Computed values

Q: What does r2SCAN+rVV10 give for IrRb₂CsCl₆ in Pmmn?
A: The V/N is 33.5 Å³ per atom.

Task: estimate the r²SCAN result for Bi₂Nb₃Ti₃ in R32.
Answer: V/N 18.9 Å³ per atom

Task: estimate the r2SCAN+U result for Np₂MgCaO₈ in Cmmm.
Answer: V/N 13.4 Å³ per atom

Q: What does r²SCAN give for PtRhYSi₂ in I-4m2?
A: The V/N is 16.5 Å³ per atom.

Task: estimate the r2SCAN+rVV10 result for C₄H₁₂CuN₂O₆ in C2/c.
Answer: V/N 7.9 Å³ per atom
Experiment gives it a volume of 8.51 Å³/atom (diffraction).

Q: What does r2SCAN+U give for Nb₄Fe₂BaO₁₄ in P-1?
A: The V/N is 16.9 Å³ per atom.

Task: estimate the r2SCAN+U result for PaMnSr₂O₆ in I4/mmm.
Answer: V/N 14.3 Å³ per atom

Q: What does r²SCAN give for Zn₇Ti in R-3m?
A: The V/N is 14.5 Å³ per atom.

Task: estimate the r²SCAN result for Zn₉Ni₂Hf₃ in Immm.
Answer: V/N 14.9 Å³ per atom

Task: estimate the r²SCAN result for SbO₅As in C2/c.
Answer: V/N 13.4 Å³ per atom
In experiments on SbO5As (P212121), the volume is 14.04 Å³/atom (diffraction).

Q: What does r²SCAN give for In₇Au₄Sr₃ in C2/m?
A: The V/N is 25.0 Å³ per atom.

Q: What does r²SCAN give for B2 ScCd in Pm-3m?
A: The V/N is 21.8 Å³ per atom.

Q: What does r²SCAN give for Rh₄Ni₃Mn in Pmma?
A: The V/N is 12.7 Å³ per atom.

Task: estimate the r²SCAN result for Zn₈MgSr₃ in R3m.
Answer: V/N 20.9 Å³ per atom

Q: What does r2SCAN+U give for Sc₂CuB₄O₁₀ in P2₁/c?
A: The V/N is 8.4 Å³ per atom.

Q: What does r²SCAN give for LaCaN₄ in C2?
A: The V/N is 13.9 Å³ per atom.

Q: What does r²SCAN give for ScGe2TaO8 in I-4m2?
A: The V/N is 11.2 Å³ per atom.

Q: What does r2SCAN+rVV10 give for Sr8Ag2P in C2/m?
A: The V/N is 44.5 Å³ per atom.

Task: estimate the r²SCAN result for TiHf₂B₂ in Immm.
Answer: V/N 13.8 Å³ per atom

Task: estimate the r²SCAN result for Ti₃ZrSi₄ in Pm.
Answer: V/N 15.5 Å³ per atom

Task: estimate the r²SCAN result for Ta₃NpCs₂O₁₂ in R-3m.
Answer: V/N 16.6 Å³ per atom

Q: What does r²SCAN give for Li2CeNpSe4 in P2/m?
A: The V/N is 25.1 Å³ per atom.

Q: What does r²SCAN give for Zr₄C₃As in P6₃/mmc?
A: The V/N is 14.7 Å³ per atom.

Q: What does r²SCAN give for Pd₃Te₂Se₂ in C2/m?
A: The V/N is 23.2 Å³ per atom.